Calculated properties

Formula & Symmetry & Case & Functional & Remark & Result & experimental value \\
\hline
KTe5Tl & Cm, no. 8 & - & DFT (PBEsol) & - & lattice parameter a 11.00 angstrom; lattice constant b 8.700 angstrom; unit cell dimension c 5.673 angstrom & - \\
ordered Ba0.5Ca0.5S & P6_3/mmc, no. 194 & (11-20) face, 8.3 Å thick layer & r²SCAN+rVV10+SOC & - & specific surface energy 0.8 J/m2 & - \\
CoNiSi2V2 & R-3m, no. 166 & (11-20) face, 5.7 Å thick layer & DFT (PBEsol) & - & average DOS within approximately ±0.2 eV of the Fermi level 0.788 states/eV per atom; spin polarization near EF -18.66 %; maximum spin magnetic moment on a single atom 1.590 μB & - \\
Ir4Zn3Si & I4/mmm & neutral Ir-on-Zn antisite (14-fold site), 32-atom cell & DFT (PBEsol) & - & average DOS within approximately ±0.4 eV of the Fermi level 0.350 states/eV per atom & - \\
Ge2N4Zr & R3m, no. 160 & substitutional gallium impurity at the germanium site (3-fold site), 1 of 8 replaced & r2SCAN meta-GGA & - & ΔE_sub 0.5 eV & - \\
Ga2PoSe4 & I4/m, no. 87 & (100) face, 11.3 Å thick layer & DFT-LDA & - & calculated band gap 0.8 eV & - \\
Y2Hf2N3 & C2/m & (001) surface, 5.5 Å film & HSE06 hybrid DFT & - & work function 3.7 eV & - \\
Ag2S3 & Fdd2 & (100) surface, 12.0 Å film & r²SCAN+D4 & - & ionisation energy 5.6 eV & - \\
CoSb2Sm & P4/nmm, no. 129 & - & PBEsol+DMFT & - & long-time d-shell moment in the paramagnet (maximum over sites) 0.555 μB; instantaneous d-shell moment (maximum over sites) 1.456 μB; effective mass enhancement 1.968 & - \\
AuLa8Zn2 & C2/m, no. 12 & (100) face, 9.0 Å thick layer & PET-OMAD-S (machine-learned potential) & - & specific surface energy 0.8 J/m2 & - \\
AgCuScY & P4mm, no. 99 & (110) face, 11.9 Å thick layer & vdW-DF-cx & doubtful: it includes the strain energy of another functional's geometry & specific surface energy 1.5 J/m2 & - \\
O3RuTi & P2_1/m, no. 11 & (010) face, 11.0 Å thick layer & HSE06 hybrid DFT & - & ionisation energy 4.8 eV & - \\
NaGaO2 & - & (010) film, about 7 Å thick, with Ag for the outermost Na & HISS & - & ionisation energy 7.4 eV & - \\
CoF8Zn3 & C2/m, no. 12 & - & DFT (PBEsol) & - & mean atomic volume 12 Å^3/atom & - \\
LaAg2Al2 & I4/mmm & (100) surface, 4.5 Å film & HSE06 hybrid DFT & - & work function 3.8 eV & - \\
Al5Rh2 & P6_3/mmc, no. 194 & substitutional titanium impurity at the rhodium site (12-fold site), 1 of 8 replaced & DFT (PBEsol) & - & ΔE_sub 2.7 eV & - \\
Ag7Au3 & C2/m, no. 12 & (100) face, 14.4 Å thick layer & r2SCAN meta-GGA & - & specific surface energy 1.1 J/m2 & - \\
GeMoZr & Pnma, no. 62 & (100) face, 14.0 Å thick layer & DFT (PBEsol) & - & average DOS within approximately ±0.2 eV of the Fermi level 0.576 states/eV per atom & - \\
GaNb6Ti & Amm2, no. 38 & substitutional molybdenum impurity at the titanium site, 1 of 4 replaced & r²SCAN+rVV10 & - & ΔE_sub 0.2 eV & - \\
CoPt4Ni & P4/mmm & (110) surface, 7.7 Å film & DFT (PBEsol) & - & ⟨dNN⟩ 2.534 angstrom; distance between the top and bottom atomic planes of the slab 5.669 angstrom; smallest interatomic separation 2.501 angstrom & - \\
CaCuO8W2 & P-1, no. 2 & - & DFT (PBEsol) & - & maximum spin magnetic moment on a single atom 0.597 μB & - \\
GaNTi2 & P6_3/mmc, no. 194 & substitutional silver impurity at the gallium site, 1 of 8 replaced & r2SCAN meta-GGA & - & average DOS within approximately ±0.4 eV of the Fermi level 0.425 states/eV per atom & - \\
Pt2Se10Ta2Zr & P3m1, no. 156 & neutral interstitial copper atom, simulation box of 45 atoms & rev-vdW-DF2 & - & average DOS within approximately ±0.4 eV of the Fermi level 0.276 states/eV per atom & - \\
ordered Hf0.5Zr0.5Si0.5Ge0.5O4 & I-4m2, no. 119 & - & r2SCAN meta-GGA & - & elastic stiffness c33 474.7 GPa; elastic stiffness c44 101.0 GPa; formation energy referenced to the I-4m2 phases of Hf2SiGeO8 and Zr2SiGeO8 1.116 meV/atom; Poisson's ratio from the Hill-averaged bulk and shear moduli 0.303; speed of sound (longitudinal, polycrystalline) 7.683 km s⁻¹; transverse acoustic velocity vT in polycrystalline form 4.081 km s⁻¹ & - \\
ordered Hf0.5Zr0.5NbN2 & P-6m2, no. 187 & substitutional boron impurity at the nitrogen site (next to 3 Nb and 3 Zr), 1 of 16 replaced & HSE06 hybrid DFT & - & ΔE_sub 2.0 eV & - \\
Br6Mg2Ni & C2/m, no. 12 & - & PET-OMat-S+D3(BJ) (machine-learned potential) & - & incompressibility 26 GPa & - \\
CoFe5 & P-3m1, no. 164 & - & HSE06 hybrid DFT & - & average DOS within approximately ±0.2 eV of the Fermi level 0.456 states/eV per atom; spin polarization near EF -58.93 %; maximum spin magnetic moment on a single atom 3.006 μB & - \\
Se2TeY2 & Immm, no. 71 & - & GW (G0W0@PBEsol) & - & calculated band gap 2.3 eV & - \\
ThCr2Si2-type ErFe2Ge2 & - & - & HSE06 hybrid DFT & - & calculated band gap 0.0 eV & band gap = 0 eV (metallic, no gap) \\
double perovskite AlO6Sr2Ta & - & substitutional gallium impurity at the tantalum site, 1 of 4 replaced & MACE-MPA-0 (machine-learned potential) & - & ΔE_sub 7.6 eV & - \\
CdPbSe2 & R3m, no. 160 & substitutional phosphorus impurity at the selenium site (3-fold site), 1 of 14 replaced & rVV10 & doubtful & net spin magnetization integrated over the cell 0.033 μB; maximum spin magnetic moment on a single atom 0.007 μB & - \\
MgSc4Zr & P4/mmm, no. 123 & (101) face, 12.4 Å thick layer & HSE06 hybrid DFT & doubtful: it includes the strain energy of another functional's geometry & specific surface energy 1.3 J/m2 & - \\